First-principles data

With r²SCAN, we obtain for Dy₂O₃(01-12) [R-3c] (remark: 4f levels left out) an ionisation energy of 4.8 eV.
Calculations on LaNiSb(11-24) [P6₃/mmc] (spin-unpolarized) with r²SCAN yield a surface formation energy of 0.9 J/m^2.
With r²SCAN, we obtain for CaYAlTiO₆(112) [Pc] a surface formation energy of 1.5 J/m^2.
Calculations on the (010) surface of BeNiAl4O8 [Cmc21] with r2SCAN+U yield a surface formation energy of 1.8 J/m^2.
With HSE06, we obtain for Cu₃AsS₄ [I-42m] a calculated band-gap energy of 1.2 eV. In experiments on it, the band gap is 1.2 eV.
Calculations on HgZn₂O₃ [Fdd2] with r²SCAN yield a magnetic moment of 0.0 μB per atom.
Calculations on Dy(CN₂)F [Cmcm] with r²SCAN yield a shear modulus G of 56 GPa and a Young's modulus of 140 GPa.
Calculations on PbSm₂ZrO₇(101) [P4₁22] with r²SCAN (remark: may be polar) yield a surface formation energy of 1.0 J/m^2.
With r2SCAN+U, we obtain for La₂TiVO₆ [P2₁/c] a shear modulus G of 83 GPa and a Young's modulus of 212 GPa.
Calculations on PtAu₂ [P-3m1] (face: (0 1 1)) with r²SCAN yield a (011) surface energy (lowest-energy termination) of 0.88 J/m^2 and a Φ_(011) (most stable termination) of 5.26 eV.
Calculations on the (110) surface of Fe7Co8Al [Pm-3m] with r²SCAN yield a surface formation energy of 2.7 J/m^2.
With r²SCAN, we obtain for NbSi₂N₄(0001) [P6₃/mmc] an ionisation energy of 5.8 eV.
Calculations on LiAlO₂ [Fd-3m] with r²SCAN yield a calculated band-gap energy of 7.4 eV.
Calculations on Sb₂Si₂O₇ [P-1] with r²SCAN yield an ion-clamped dielectric constant of 3.40, a frequency of the softest optical mode at the Brillouin-zone center of 68 1/cm and a highest Γ-point phonon frequency including LO–TO splitting of 1173 1/cm.
With r²SCAN, we obtain for AlNbN₂(20-21) [P6₃mc] (remark: may be polar) a surface formation energy of 2.1 J/m^2.
Calculations on Na2PtSe2 [Cmc21] with QSGW yield a minimum direct band gap (QSGW) of 3.20 eV.